tetragonal InN4ScY2 in I4/mmm (under 9 GPa pressure) was studied in r2SCAN, where its a equals 4.680 Å, its lattice parameter c equals 9.393 Å, its density ρ equals 6.353 g/cm³, its nearest-neighbor distance averaged over all atoms equals 2.295 Å, its shortest N nearest-neighbour distance equals 2.217 Å and its largest N–ligand distance in the first coordination shell equals 2.480 Å.
monoclinic AlF6Ni in C2/m was studied in PBEsol+SOC, where its magnetization M equals 0.13 Bohr magnetons per atom.
Within optB86b-vdW, tetragonal CoIrNiTa in I-4m2 (using the TaIrPtNi cell parameters) is found to have a D(E) averaged from about 0.2 eV below to about 0.2 eV above EF of 1.236 states/eV per atom, an avg. Fermi velocity vF of 2.438 10⁵ m/s, a spin polarization P close to the Fermi level of -47.72 % and a maximum local spin moment of 0.802 Bohr magnetons.
tetragonal Ag3Pt4Zn in I4/mmm (using the Mg3Pt4Zn cell parameters) was studied in r2SCAN (remark: without LO-TO splitting), where its top zone-centre optical mode equals 223 cm⁻¹.
Within r2SCAN, hexagonal IrB (iridium monoboride) in P6_3/mmc is found to have a resistivity ρ at 300 K of 7.6 μΩ·cm.
Within B1WC, rhombohedral HfO3Zn in R3c is found to have a calculated smallest direct gap of 5.196 eV.
tetragonal Al2Cu2NiRhTa2 in P-4m2 (using the Hf2RhNiCu2Al2 cell parameters) was studied in PBEsol, where its D(E) averaged from about 0.2 eV below to about 0.2 eV above EF equals 0.347 states/eV per atom.
rhombohedral HgMg3Se3Te in R3m was studied in PBEsol, where its effective mass of electrons equals 0.13 m_e.
Ca2CdNSb in P4/mmm was studied in HSE06, where its calculated VBM–CBM gap equals 0.00 eV.
tetragonal AuNb in P4/nmm was studied in PBEsol, where its formation energy equals -0.14 eV atom⁻¹.
orthorhombic La2PdSi in Amm2 (using the La2CuSi cell parameters) was studied in N12, where its D(E) averaged from about 0.2 eV below to about 0.2 eV above EF equals 0.888 states/eV per atom and its avg. Fermi velocity vF equals 2.023 10⁵ m/s.
Within rSCAN, Mn2CuGe in P4/mmm is found to have a D(E) averaged from about 0.2 eV below to about 0.2 eV above EF of 0.631 states/eV per atom, an avg. Fermi velocity vF of 3.672 10⁵ m/s, a spin polarization P close to the Fermi level of -41.07 % and a maximum local spin moment of 3.139 Bohr magnetons.
tetragonal Mo3TaTi in I4mm was studied in PBEsol, where its formation energy equals -0.15 eV atom⁻¹.
BaCu3 in R-3m was studied in SOGGA11, where its calculated VBM–CBM gap equals 0.00 eV.
Within HSE06, Ti2W5 in R-3m is found to have a D(E) averaged from about 0.2 eV below to about 0.2 eV above EF of 0.739 states/eV per atom.
rhombohedral AsB3P4Sb2 in R3m (using the Al2B3P4As cell parameters) was studied in vdW-DF-C09, where its D(E) averaged from about 0.2 eV below to about 0.2 eV above EF equals 0.208 states/eV per atom.
Within r2SCAN, monoclinic LiNb3O8 (lithium triniobate) in C2/c is found to have an average volume per atom of 11.5 A^3/atom. When LiNb3O8 (P21/c) is measured, the volume is 11.39 Å³/atom (diffraction).
tetragonal Br3ClF4Rb2Sc2 in I4mm was studied in r²SCAN+D3(BJ), where its relative permittivity εr (electronic contribution, averaged over directions) equals 2.773, its isotropically averaged refractive index n(λ → ∞) equals 1.665 and its birefringence (ne − no) equals 0.170.
Within PET-OMAD-S (machine-learned potential), monoclinic AuBaO2 in C2/m is found to have a Voigt–Reuss–Hill shear modulus of 24.61 GPa, an isotropic Young's modulus in the Voigt–Reuss–Hill (VRH) scheme of 66.95 GPa, a Poisson's ratio (Hill) of 0.360, a speed of sound (longitudinal, polycrystalline) of 3.617 km s⁻¹, a transverse sound velocity vt of the polycrystalline aggregate of 1.690 km s⁻¹ and a θD from elastic constants of 217.6 K.
Be3Zn2Te5 in R3m was studied in MACE-MPA-0+D3(BJ) (machine-learned potential), where its average volume per atom equals 24.7 A^3/atom.
Within MACE-MPA-0 (machine-learned potential), rhombohedral Bi4Ga7P2Sb in R3m is found to have an average volume per atom of 28.8 A^3/atom.
orthorhombic PdSb2 (palladium diantimonide) in Pnnm (-1.2% [010] uniaxial strain) was studied in PBEsol, where its lowest q = 0 optical phonon frequency ν_opt (minus sign if imaginary) equals 69.33 cm⁻¹.
Within r²SCAN+D3(BJ), monoclinic CdCl6Nb2 in C2/m is found to have an average volume per atom of 21.5 A^3/atom.
rhombohedral AlGa3InSb5 in R3m (-1% (0001) biaxial strain) was studied in HISS, where its calculated VBM–CBM gap equals 0.93 eV.